Computed values

## YGa2 in P6/mmm
HSE06 hybrid DFT results
formation enthalpy: -0.75 eV per atom
observed: formation enthalpy = -204 kJ/mol (give or take 0.024, by direct synthesis calorimetry)

## ErAu2 in I4/mmm
revTPSS results
formation enthalpy: -0.85 eV per atom

## yellow-phase cesium tin iodide in Pnma
r²SCAN+rVV10 results
formation enthalpy: -1.07 eV per atom

## GdIn3 in Pm-3m
r2SCAN meta-GGA results
formation enthalpy: -0.53 eV per atom

## beta-AgI in P63mc
rev-vdW-DF2 results
formation enthalpy: -0.18 eV per atom
observed: formation enthalpy = -14.94 kcal/mol (hexagonal)

## LaNi12B6 in Cmc2_1
vdW-DF3-opt2 results
formation enthalpy: -0.41 eV per atom

## ScNi in Pm-3m
MACE-MPA-0 (a learned potential that was trained on PBE), at its own relaxed structure and not DFT's results
formation enthalpy: -0.50 eV per atom
observed: formation enthalpy = -89.3 kJ/mol (give or take 0.024, by direct synthesis calorimetry)

## Bi7O5F11 in C2
LAK results
formation enthalpy: -2.29 eV per atom

## NaCeP2Se6 in P21/c
DFT (PBE) results
formation enthalpy: -0.76 eV per atom

## KTP-type rubidium titanyl phosphate
DFT (PBEsol) results
formation enthalpy: -2.69 eV per atom

## B2 ZrCo in Pm-3m
r2SCAN meta-GGA results
formation enthalpy: -0.32 eV per atom
observed: formation enthalpy = -71.6 kJ/mol, or -0.371 eV/atom (298 K, direct synthesis calorimetry)

## antifluorite magnesium stannide in Fm-3m
vdW-DF-cx results
formation enthalpy: -0.21 eV per atom
observed: formation enthalpy = -76.57 kJ/mol

## dreyerite (BVO)
PBE+D3 results
formation enthalpy: -1.98 eV per atom

## CsSmGeSe4 in P2_12_12_1
SCAN results
formation enthalpy: -1.32 eV per atom

## CsGdZnTe3 in Cmcm
r²SCAN0 results
formation enthalpy: -1.42 eV per atom

## C54-titanium disilicide
MS2 results
formation enthalpy: -0.45 eV per atom
observed: formation enthalpy = -160 kJ/mol (mass spectrometry)